Cd1 Mg2 O3 [P-3m1], same cell size and shape as Mg2ZnO3 | LDA | hole effective mass (harmonic mean over directions): 1.411 mₑ
TaMoSe4, sheet, +3% uniaxial strain in its plane, at right angles to a shortest lattice vector | PBE | min. optical phonon freq. at Γ (imag. as negative): 87.72 cm⁻¹
F6 K1 Na1 V1 [F-43m] | PET-OMat-S (machine-learned potential) | volume per atom: 16 Å³ per atom
4H-Ge [P63/mmc], +2% biaxial strain in the (0001) plane | GFN1-xTB (tight binding) | volume per atom: 25 Å³ per atom [experiment: unstrained Ge (Fd-3m): volume 22.63 Å³/atom (298 K, diffraction)]
Sb1 Sc1 Se2 Te1 [R3m] | PET-OMAD-S+D3(BJ) (machine-learned potential) | incompressibility: 51 GPa
boron nitride [P6_3/mmc], (0001) in-plane biaxial strain of +1.2% | HSE03 | calculated minimum direct band gap: 4.589 eV [experiment: BN (hexagonal (layered), P63/mmc): smallest direct gap 6.42 eV (film, 300 K, photocurrent excitation spectroscopy)]
Ga4 Mn1 [Im-3m], -1.5% strain applied along the [111] axis | SevenNet-0 (machine-learned potential) | strain energy per atom: 1.062 meV per atom | tension-positive uniaxial stress: -1.308 GPa
CoSe [P63/mmc] | PBEsol | DOS near E_F (about ±0.2 eV): 0.921 states/eV per atom | ⟨v_F⟩: 3.425 10⁵ m/s
Mg1 Se2 Zn1 [P3m1] | PBE | calculated energy gap: 1.7 eV
lithium aluminum telluride [R-3m] | LDA | min. optical phonon freq. at Γ (imag. as negative): 67.99 cm⁻¹
dicobalt germanide [Pnma] | SCAN (remark: doubtful: it includes the strain energy of another functional's geometry) | E_form: -0.1 eV/atom
Mg2GeSnN4 [Pc], +2% biaxial strain in the (001) plane, other dimensions held | PBE+D3(BJ) | hole effective mass (harmonic mean over directions): 0.517 mₑ | strain energy per atom: 9.782 meV per atom | mean in-plane stress σ_∥ (positive = tensile): 5.976 GPa